First-principles data

formula	space group	case	theory	volume [Å³ per atom]	experiment
Sc4SN3	Pm-3m	-	DFT (LDA)	12	-
rock salt scandium nitride	Fm$\bar{3}$m, #225	-	DFT-PBEsol	11	volume = 10.94 Å³/atom (diffraction)
ordered Cd$_{0.5}$Zn$_{0.5}$S	P$\bar{4}$m2, #115	-	DFT-r2SCAN	22	-
CdZnSe2	P3m1	-	DFT-PBEsol	25	-
cubic BAs	F-43m	+0.8% uniaxial strain along [001]	GFN1-xTB (tight binding)	13	unstrained BAs (F-43m): volume = 13.63 Å³/atom (diffraction)
ordered CdS$_{0.5}$Se$_{0.5}$	P3m1, #156	-	DFT-PBEsol	26	-
Al4P3As	P-4m2	-	PET-OMAD-S (machine-learned potential)	21	-
NaAs$_3$	R$\bar{3}$m, #166	-	DFT (LDA)	31	-
MoTiSiC	P6$_3$mc, #186	-	MACE-MPA-0 (machine-learned potential)	13	-
AlTi$_3$C	Pm$\bar{3}$m, #221	-	PET-OMAD-S (machine-learned potential)	14	-
cubic zinc sulphide	-	-	PW91	20	volume = 20.51 Å³/atom (diffraction)
Al$_2$PN	P$\bar{4}$m2, #115	-	DFT-PBE	15	-
Ga$_2$RuLi	Fm$\bar{3}$m, #225	-	DFT (LDA)	13	volume = 14.03 Å³/atom (diffraction)
D022-Ga$_3$Ti	-	+1% isotropic strain within the (001) plane	SevenNet-l3i5 (machine-learned potential)	16	unstrained Ga3Ti (I4/mmm): volume = 15.67 Å³/atom (diffraction)
antifluorite beryllium carbide	-	-	DFT-PBE	7	volume = 6.77 Å³/atom (diffraction)
zinc-blende CdTe	F-43m	-	DFT (LDA)	33	volume = 34.01 Å³/atom (diffraction)
perovskite cesium cadmium fluoride	-	+1% isotropic strain within the (001) plane	DFT-r2SCAN	18	-
wurtzite gallium nitride	P6$_3$mc, #186	+0.75% isotropic strain within the (0001) plane	GFN1-xTB (tight binding)	13	unstrained GaN (P63mc): volume = 11.52 Å³/atom (diffraction)
A15 SnV$_3$	-	-	MACE-MPA-0 (machine-learned potential)	15	volume = 15.35 Å³/atom (diffraction)
B11 TiAg	P4/nmm	+3% biaxial strain in the (001) plane	EAM (force field)	18	unstrained TiAg (P4/mmm): volume = 17.17 Å³/atom (diffraction)
fluorite calcium fluoride	-	-	RPBE	15	volume = 13.59 Å³/atom (diffraction)
hexagonal tantalum diboride	-	-3% isotropic strain within the (11$\bar{2}$0) plane	PET-MAD-S 1.6 (machine-learned potential)	9	unstrained TaB2 (P6/mmm): volume = 8.98 Å³/atom (diffraction)
Os	P63/mmc	-	DFT-PBE	14	volume = 13.99 Å³/atom (diffraction)
MgZnO2	R-3m	-1.6% uniaxial strain along [1-100]	rigid-ion Morse (force field)	9	-